In experiments on SnO2 (P42/mnm), the shear modulus is 98 GPa (polycrystal, 293 K), the Young's modulus is 233 GPa, the Poisson's ratio is 0.29 (298 K), the C11 is 261.7 GPa (single crystal), the C12 is 177.2 GPa (single crystal) and the C13 is 155.5 GPa (cassiterite (rutile structure), 298 K). Calculations on rutile SnO2 (space group P42/mnm) with AM05 yield an isotropic modulus of rigidity of 89.3 GPa, a tensile modulus (isotropic) of 231 GPa, an isotropic transverse contraction ratio of 0.294, a c11 of 227 GPa, a c12 of 154 GPa and a c13 of 140 GPa. Calculations on strontium lithium aluminum nitride (LiSrAl₃N₄) (space group P-1, #2) with LAK yield a unit cell dimension a of 5.863 Å, a cell length b of 7.500 Å, a cell parameter along the c axis of 9.948 Å, a unit-cell parameter α of 83.73 degrees, a β of 76.86 degrees and a lattice angle γ of 79.62 degrees. When NiWO4 (P2/c) is measured, the highest zone-centre phonon is 887 cm⁻¹ (powder, Raman scattering). With PBEsol, harmonic, on the crystal relaxed again in that, we obtain for wolframite nickel tungsten oxide (remark: without LO-TO splitting) a top zone-centre optical mode of 823 cm^-1. Calculations on trirutile cobalt(II) tantalate with r²SCAN+U (remark: in its own antiferromagnetic order) yield a total magnetic moment per atom of 0.00 Bohr magnetons per atom.